Th11Ru12C18 (I-43m): theory against experiment

Volume
- calculated, r²SCAN: 15.36 Å³/atom
- expt.: 15.21 Å³/atom (diffraction)